Computed values

Compound; Space group; experiment; Functional; Remark; Enthalpy of formation [eV atom⁻¹]
Al₂Ni₃PdHf₂; P3m1, trigonal; -; MACE-MPA-0 (machine-learned potential); -; -0.68
AuNi₂Ta₂; P4/mbm, tetragonal; -; SevenNet-l3i5 (machine-learned potential); -; -0.32
PdHf₂C; Cmcm, orthorhombic; -; DFT-HSE06; -; -0.88
W₂Cr₅; I4/mmm, tetragonal; -; DFT-r2SCAN; doubtful: the reference from which the result counts may be unsound; 0.30
B31 RhGe; -; formation enthalpy -113.8 kJ/mol (direct synthesis calorimetry); r2SCAN+rVV10; doubtful: it includes the strain energy of another functional's geometry; -0.58
IrRh₄; R3̄m, rhombohedral; -; PET-OMat-S (machine-learned potential); -; -0.01
Sn₇SSe₄Te₂; R3̄m, rhombohedral; -; optB88-vdW; doubtful: it includes the strain energy of another functional's geometry; -0.51
Ni4Ag3In3; P2/m; -; rVV10; doubtful: it includes the strain energy of another functional's geometry; 0.08
Al₅PtMoNb; Pmm2, orthorhombic; -; PET-OMAD-S (machine-learned potential); -; -0.47
PbBiF₇; P1̄, triclinic; -; DFT-HSE06; doubtful: it includes the strain energy of another functional's geometry; -2.07
BaZn2Si; P63/mmc; -; DFT-HSE06; doubtful: it includes the strain energy of another functional's geometry; -0.15
FeMn₅; Cmmm, orthorhombic; -; DFT-PBEsol; doubtful: the run may have ended in a false, metastable or unconverged electronic or spin state; -0.02
NdOI; P4/nmm; -; rVV10; doubtful; -2.97
Hf₆Si₂BC; C2/m, monoclinic; -; DFT-PBEsol; -; -0.75
RbKCs₂Se₆; Cm, monoclinic; -; MS0; -; -0.94
C₂HgN₂O₂; C2/m, monoclinic; -; DFT (LDA); doubtful: it includes the strain energy of another functional's geometry; -0.38